rVV10 run on Tl₂TeI₆ (space group #14) finished: ΔHf = -0.37 eV/atom
r2SCAN+D3 run on Ba(IO₃)₂·H₂O (space group #15) finished: ΔHf = -1.15 eV/atom; vs measured: formation enthalpy -1322 kJ/mol for BaH2I2O7 (compiled standard thermodynamic table)
DFT (PBEsol) run on KSi₂P₃ (space group #15) finished: ΔHf = -0.36 eV/atom
BEEF-vdW run on chalcopyrite MgSiP2 (space group I-42d) finished: cell volume per atom = 21.2 Å3/atom; vs measured: volume 20.65 Å³/atom (diffraction)